Simulation summary

At the r2SCAN level, CsErO(OH)₂ (Cmc2₁, #36) (remark: 4f moments left out) shows a net magnetization of 0.00 μ_B/atom. According to PBE, SiB₂O₄F₂ (I4̄2d, #122) has a net magnetization of 0.00 μ_B/atom. According to r²SCANh, barium zincate (BaZnO₂) (Fd3̄m, #227) has a net magnetization of 0.00 μ_B/atom. At the r2SCAN level, YPb₂ (Cmcm, #63) shows a net magnetization of 0.00 μ_B/atom. At the PBE level, NaAcTe₂ (Fm3̄m, #225) shows a net magnetization of 0.00 μ_B/atom. At the r2SCAN level, Na2BeNF (P63/mmc) shows a net magnetization of 0.00 μ_B/atom. According to r²SCAN+rVV10, RbC4PO3 (P1) has a net magnetization of 0.00 μ_B/atom. According to r2SCAN, KIF₅(HF₂) (Amm2, #38) has a net magnetization of 0.00 μ_B/atom. According to r²SCAN+rVV10, sodium tetrahydroxyborate (NaH₄BO₄) (I4₁/a, #88) has a net magnetization of 0.00 μ_B/atom. According to HSEsol, Na₂CdI₄ (I4̄2m, #121) has a net magnetization of 0.00 μ_B/atom. According to r2SCAN, GdMgNi4 (F-43m) has a net magnetization of 1.06 μ_B/atom. According to r²SCAN+rVV10, CsCrF₃ (I4/mcm, #140) has a net magnetization of 0.00 μ_B/atom. At the HSE06 level, AgFe₂OF₅ (Imm2, #44) shows a net magnetization of 0.00 μ_B/atom. At the r²SCAN+U level, LiVO₂F₂ (P2₁, #4) shows a net magnetization of 0.00 μ_B/atom. At the r2SCAN level, Bi₂TcO₅ (C2/c, #15) shows a net magnetization of 0.00 μ_B/atom. According to r2SCAN, FeNi (P4/nmm) has a net magnetization of 1.78 μ_B/atom. When Fe0.5Ni0.5 (alloy, Fm-3m) is measured, the saturation moment per atom is 1.69 μB (experimental value quoted from Swartzendruber et al.).